SrCa2F6 (space group I4/mmm), +2% biaxial strain in the (001) plane, other dimensions held
functional: PBE0
calculated minimum direct band gap: 9.609 eV

zinc-blende InP, +2% biaxial strain in the (001) plane, other dimensions held
functional: PBE
remark: without LO-TO splitting
maximum zone-center phonon frequency (no LO-TO splitting): 268 cm⁻¹
measured: unstrained InP (zinc blende (B3), F-43m): highest zone-centre phonon 306.9 cm⁻¹ (confocal micro-Raman)

Fe2SbCl, sheet
functional: PBEsol
total magnetic moment per atom: 1.21 μ_B/atom

Bi4O4Cl3Br (space group Amm2), -1.5% biaxial strain in the (001) plane
functional: PBE+D3(BJ)
calculated band gap: 2.57 eV